First-principles data

Calculations on YSc3Si6Ge6 (Cm) with PET-OMat-S (machine-learned potential) yield a bulk modulus K of 80 GPa.

Calculations on ZrP$_2$O$_6$F$_2$ (P$\bar{3}$m1) with rVV10 (remark: without LO-TO splitting) yield an ω$_{max}$(Γ) of 1097 cm-1.

Calculations on the sodium lead sulfide Na$_2$Pb$_2$S$_3$ (C2/m) with GGA-PBEsol yield a polycrystalline transverse sound velocity of 1.724 km s⁻¹ and a Debye temperature (elastic) of 187.4 K.

Calculations on the (110) surface plane of ZrAuGa intermetallic (F$\bar{4}$3m) (13.2 Å thick) with r2SCAN+SOC (remark: doubtful: it includes the strain energy of another functional's geometry) yield a surface energy per unit area of 1.92 J/m2.

With GGA-PBEsol, we obtain for N substituting for O (next to 2 Pt and 1 Ti) in TiPtO4 (I41md) (1 in 24) a substitution energy of 2.96 eV.

With MVS, we obtain for Pb substituting for Al (site 4 of 4) in Ta2NbAl9 (I4/mmm) (1 in 36) a density of electronic states g(E) within roughly 0.4 eV on either side of the Fermi level of 0.144 states/eV per atom.

Calculations on Ta$_{\mathrm{Hf}}$ in HfPd$_4$Al$_3$ intermetallic (R$\bar{3}$m) (substitution level 1/4) with GGA-PBEsol yield a density of electronic states g(E) within roughly 0.4 eV on either side of the Fermi level of 0.471 states/eV per atom.

With HSE, we obtain for Au$_{\mathrm{Ni}}$ (site 2 of 4) in MnFe$_6$Ni$_7$ intermetallic (P4/mmm) (14.3% Au doping) (remark: doubtful) a net μ$_{spin}$ per cell of 26.61 μ_B.

Measurements on bulk TiZnO3 (R-3) find a band gap of 3.1 eV. Calculations on an ilmenite-type TiZnO$_3$(10$\bar{1}$1) slab (R$\bar{3}$) (16.7 Å thick) with HISS yield a calculated energy band gap of 5.41 eV.

Calculations on the (001) surface of Cr2ZrS4 (C2/m) (10.8 Å film) with BEEF-vdW yield a total magnetic moment per atom of 0.87 μB/atom.

Calculations on neutral Ti$_{\mathrm{Nb}}$ in titanium niobium antimonide TiNb$_2$Sb (P4$_2$/mmc) (32 atoms per supercell) with GGA-PBEsol yield a density of electronic states g(E) within roughly 0.4 eV on either side of the Fermi level of 1.111 states/eV per atom.

Calculations on the scandium chromium fluoride Sc$_2$CrF$_8$ (C2/m) with PBEsol+U (remark: doubtful) yield an orientationally averaged effective hole mass (harmonic average) of 2.768 m_e.

Calculations on Te substituting for I (site 2 of 3) in ZrI2Cl (Amm2) (1 in 16) with DFT-LDA (remark: doubtful: it includes the strain energy of another functional's geometry) yield a substitution energy of 0.59 eV.

With HSE, we obtain for P$_{\mathrm{O}}$ (1-fold site) in ZnSeO$_3$ (Pnma) (4.17% P doping) (remark: doubtful) a calculated largest energy gap near the Fermi level of 1.838 eV.

Calculations on the (100) surface plane of WPt$_2$Ni intermetallic (I4/mmm) (5.7 Å thick) with r²SCAN yield a ⟨d$_{NN}$⟩ of 2.604 angstrom, a z$_{max}$ − z$_{min}$ of the slab's atomic positions of 3.836 angstrom and a minimum nearest-neighbour distance of 2.566 angstrom.

Calculations on the (100) surface plane of scandium bismuth selenide Sc$_5$BiSe$_4$ (Immm) (7.8 Å thick) with r²SCAN yield a calculated energy band gap of 0.00 eV.

Calculations on the zirconium titanium nickel germanide ZrTiNi$_2$Ge$_2$ (R3m) with N12 yield an orientationally averaged effective hole mass (harmonic average) of 0.824 m_e.

Calculations on neutral H$_{\mathrm{i}}$ in Ba$_4$Ca$_3$Mg intermetallic (P4/mmm) (32 atoms per supercell) with r²SCAN (remark: doubtful: it relaxed to a cell whose proportions differ from the given one's by over 8%) yield a density of electronic states g(E) within roughly 0.4 eV on either side of the Fermi level of 1.297 states/eV per atom.

Calculations on neutral Zr$_{\mathrm{Ti}}$ (site 2 of 3) in ordered Zr$_{0.625}$Ti$_{0.375}$N (P2/m) (32 atoms per supercell) with r²SCAN yield a density of electronic states g(E) within roughly 0.4 eV on either side of the Fermi level of 0.362 states/eV per atom.

Experimentally, Ge2SSe (alloy, Pnma) has an ionisation energy of 5.6 eV (XPS). Calculations on a sheet of Ge2SSe (Pmc21) (1 layer) with HSE06@PBE yield an ionization potential of 4.87 eV.

With r2SCAN+D3(BJ), we obtain for Pd$_6$CuIn$_5$ intermetallic (C2/m) a density of electronic states g(E) within roughly 0.4 eV on either side of the Fermi level of 0.357 states/eV per atom.

Calculations on La$_{\mathrm{Y}}$ in CoY$_2$S$_2$Te$_2$O$_{14}$ (P$\bar{1}$) (substitution level 1/4) with r²SCAN yield a substitution energy of 0.12 eV.

Calculations on the (110) surface plane of zirconium titanium nitride Zr$_2$Ti$_2$N$_3$ (C2/m) (9.0 Å thick) with r²SCAN yield a surface energy per unit area of 2.56 J/m2.

With HSE, we obtain for a neutral Fr vacancy in FrHClBr (Pm) (32-atom cell) a calculated largest energy gap near the Fermi level of 5.233 eV, a net μ$_{spin}$ per cell of 1 μ_B and a largest local magnetic moment (spin contribution) of 0.112 μ_B.